Simulation summary

double perovskite In2MnNiO6 | r2SCAN+U | maximum local moment m_max 2.74 μ_B | spontaneous magnetization 0.56 T | energy change from FM to the most stable non-FM ordering 9 meV per magnetic atom; vs expt.: ordered moment = 3 μB (for Mn, 1.5 K, neutron powder diffraction)
Gd3Mo6SbO24 in P1 | DFT (r2SCAN) (remark: the magnetic order is undecided) | maximum local moment m_max 6.89 μ_B | spontaneous magnetization 0.52 T | energy change from FM to the most stable non-FM ordering 0.0 meV per magnetic atom
double perovskite RuNiLa2O6 | r2SCAN+U | maximum local moment m_max 1.66 μ_B | spontaneous magnetization 0.00 T | energy change from FM to the most stable non-FM ordering -13 meV per magnetic atom
orthorhombic gadolinium lutetium oxide (GdLu3O6) in Ibca, No. 73 | DFT (r2SCAN) (remark: the magnetic order is undecided) | maximum local moment m_max 6.84 μ_B | spontaneous magnetization 0.57 T | energy change from FM to the most stable non-FM ordering 0.0 meV per magnetic atom
orthorhombic Ho8Cr7O32P in I222, No. 23 | r2SCAN+U (remark: 4f moments left out) | maximum local moment m_max 0.80 μ_B | spontaneous magnetization 0.13 T | energy change from FM to the most stable non-FM ordering 4 meV per magnetic atom
orthorhombic uranium molybdenum oxide (UMoO5) in Pcca, No. 54 | r2SCAN+U | maximum local moment m_max 0.89 μ_B | spontaneous magnetization 0.00 T | energy change from FM to the most stable non-FM ordering -6 meV per magnetic atom
hexagonal scandium selenide (Sc3Se) in P-6m2, No. 187 | DFT (r2SCAN) | maximum local moment m_max 0.31 μ_B | spontaneous magnetization 0.22 T | spin polarization ratio at the Fermi energy (absolute value) 21 % | energy change from FM to the most stable non-FM ordering 8 meV per magnetic atom
CaFeTeO6 in C2 | r2SCAN+rVV10 | maximum local moment m_max 3.11 μ_B | spontaneous magnetization 0.00 T | energy change from FM to the most stable non-FM ordering -7 meV per magnetic atom
triclinic Hf7NbP16O56 in P1, No. 1 | DFT (r2SCAN) (remark: the magnetic order is undecided) | maximum local moment m_max 0.49 μ_B | spontaneous magnetization 0.01 T | energy change from FM to the most stable non-FM ordering 0.0 meV per magnetic atom
triclinic calcium manganese oxide (CaMn4O8) in P-1, No. 2 | r2SCAN+U | maximum local moment m_max 3.29 μ_B | spontaneous magnetization 0.00 T | energy change from FM to the most stable non-FM ordering -25 meV per magnetic atom
tetragonal Ni2MnGa intermetallic in I4/mmm, No. 139 | DFT (r2SCAN) | maximum local moment m_max 3.62 μ_B | spontaneous magnetization 1.15 T | spin polarization ratio at the Fermi energy (absolute value) 2 % | energy change from FM to the most stable non-FM ordering 60 meV per magnetic atom; vs expt.: Ni2MnGa (Fm-3m): ordered moment = 2.27 μB (for Mn, 230 K, Mn on Mn site); Ni2MnGa (Heusler, Fm-3m): saturation magnetisation = 0.603 T (290 K)
monoclinic manganese gallium oxide (Mn3Ga2O8) in C2/m, No. 12 | HSEsol | maximum local moment m_max 3.26 μ_B | spontaneous magnetization 0.00 T | energy change from FM to the most stable non-FM ordering -34 meV per magnetic atom
tetragonal Ti5In2Al intermetallic in I4/mmm, No. 139 | DFT (r2SCAN) (remark: the magnetic order is undecided) | maximum local moment m_max 0.63 μ_B | spontaneous magnetization 0.00 T | spin polarization ratio at the Fermi energy (absolute value) 0.00 %
tetragonal NiPt4Zn3 intermetallic in I4/mmm, No. 139 | DFT (r2SCAN) (remark: the magnetic order is undecided) | maximum local moment m_max 0.99 μ_B | spontaneous magnetization 0.00 T | spin polarization ratio at the Fermi energy (absolute value) 0.00 % | energy change from FM to the most stable non-FM ordering -4 meV per magnetic atom
tetragonal Fe2Be intermetallic in I4/mcm, No. 140 | DFT (r2SCAN) | maximum local moment m_max 2.67 μ_B | spontaneous magnetization 1.87 T | spin polarization ratio at the Fermi energy (absolute value) 34 % | energy change from FM to the most stable non-FM ordering 178 meV per magnetic atom
cubic molybdenum zinc nitride (Mo3Zn3N) in Fd-3m, No. 227 | r2SCANh | maximum local moment m_max 0.07 μ_B | spontaneous magnetization 0.04 T
tetragonal gadolinium manganese germanide (GdMn2Ge2) in I4/mmm, No. 139 | DFT (r2SCAN) (remark: the magnetic order is undecided) | maximum local moment m_max 7.16 μ_B | spontaneous magnetization 0.00 T | spin polarization ratio at the Fermi energy (absolute value) 0.00 % | energy change from FM to the most stable non-FM ordering -51 meV per magnetic atom; vs expt.: ordered moment = 7 μB (polycrystal, for Gd, 5 K, hot-neutron powder diffraction), saturation moment per atom = 0.62 μB (tetragonal ThCr2Si2-type, 5 K, vibrating sample magnetometry)
monoclinic palladium aluminum tungsten oxide (PdAl15W8O48) in C2, No. 5 | hybrid DFT (HSE06) (remark: the magnetic order is undecided) | maximum local moment m_max 0.53 μ_B | spontaneous magnetization 0.02 T
monoclinic calcium tantalum vanadium oxide (Ca2TaVO6) in P2_1/m, No. 11 | r2SCAN+U | maximum local moment m_max 1.52 μ_B | spontaneous magnetization 0.00 T | energy change from FM to the most stable non-FM ordering -5 meV per magnetic atom
orthorhombic CrAl6 intermetallic in Cmcm, No. 63 | DFT (r2SCAN) | maximum local moment m_max 1.67 μ_B | spontaneous magnetization 0.00 T | spin polarization ratio at the Fermi energy (absolute value) 0.00 % | energy change from FM to the most stable non-FM ordering -9 meV per magnetic atom
monoclinic tantalum vanadium carbide (TaV5C6) in C2/m, No. 12 | DFT (r2SCAN) | maximum local moment m_max 0.32 μ_B | spontaneous magnetization 0.00 T | spin polarization ratio at the Fermi energy (absolute value) 0.00 %
monoclinic OsIn12Zn11Ag12Se36 in Cm, No. 8 | r2SCAN+rVV10 (remark: the magnetic order is undecided) | maximum local moment m_max 0.90 μ_B | spontaneous magnetization 0.00 T | spin polarization ratio at the Fermi energy (absolute value) 0.00 % | energy change from FM to the most stable non-FM ordering -2 meV per magnetic atom
orthorhombic molybdenum iron boride (MoFeB) in Pnma, No. 62 | DFT (r2SCAN) | maximum local moment m_max 2.15 μ_B | spontaneous magnetization 0.00 T | spin polarization ratio at the Fermi energy (absolute value) 0.00 % | energy change from FM to the most stable non-FM ordering -56 meV per magnetic atom
cubic zinc manganese oxide (Zn2Mn3O8) in P4_332, No. 212 | r2SCAN+U | maximum local moment m_max 2.55 μ_B | spontaneous magnetization 0.77 T | energy change from FM to the most stable non-FM ordering 1.9 meV per magnetic atom
MnNi6Zn in Fm-3m | DFT (r2SCAN) | maximum local moment m_max 3.42 μ_B | spontaneous magnetization 0.85 T | spin polarization ratio at the Fermi energy (absolute value) 31 % | energy change from FM to the most stable non-FM ordering 57 meV per magnetic atom
triclinic Mo3MnSb4O4F36 in P1, No. 1 | r2SCAN+rVV10 (remark: the magnetic order is undecided) | maximum local moment m_max 0.95 μ_B | spontaneous magnetization 0.02 T | energy change from FM to the most stable non-FM ordering 0.0 meV per magnetic atom
tetragonal barium vanadium nitride (BaVN2) in P4/nmm, No. 129 | DFT (r2SCAN) | maximum local moment m_max 0.65 μ_B | spontaneous magnetization 0.00 T | energy change from FM to the most stable non-FM ordering -16 meV per magnetic atom
monoclinic praseodymium cobalt carbide (PrCoC2) in Cc, No. 9 | DFT (r2SCAN) (remark: 4f moments left out; the magnetic order is undecided) | maximum local moment m_max 0.27 μ_B | spontaneous magnetization 0.00 T | spin polarization ratio at the Fermi energy (absolute value) 0.00 % | energy change from FM to the most stable non-FM ordering -2 meV per magnetic atom
triclinic BiCo8O16P3F4 in P1, No. 1 | r2SCAN+U | maximum local moment m_max 2.62 μ_B | spontaneous magnetization 0.00 T | energy change from FM to the most stable non-FM ordering -11 meV per magnetic atom
orthorhombic manganese germanide (Mn3Ge) in Cmcm, No. 63 | DFT (r2SCAN) (remark: the magnetic order is undecided) | maximum local moment m_max 3.76 μ_B | spontaneous magnetization 0.00 T | spin polarization ratio at the Fermi energy (absolute value) 0.00 %; vs expt.: Mn3Ge (D0_22, I4/mmm): saturation magnetisation = 0.09 T (298 K); Mn3Ge (hexagonal, P63/mmc): ordered moment = 2 μB (for Mn, neutron diffraction)
cubic cadmium beryllium chromium selenide (Cd24Be7CrSe32) in P-43m, No. 215 | r2SCAN+rVV10 (remark: the magnetic order is undecided) | maximum local moment m_max 3.39 μ_B | spontaneous magnetization 0.03 T
cubic magnesium nickel cobalt oxide (Mg24Ni7CoO32) in Pm-3m, No. 221 | r2SCAN+U | maximum local moment m_max 2.56 μ_B | spontaneous magnetization 0.02 T | energy change from FM to the most stable non-FM ordering -134 meV per magnetic atom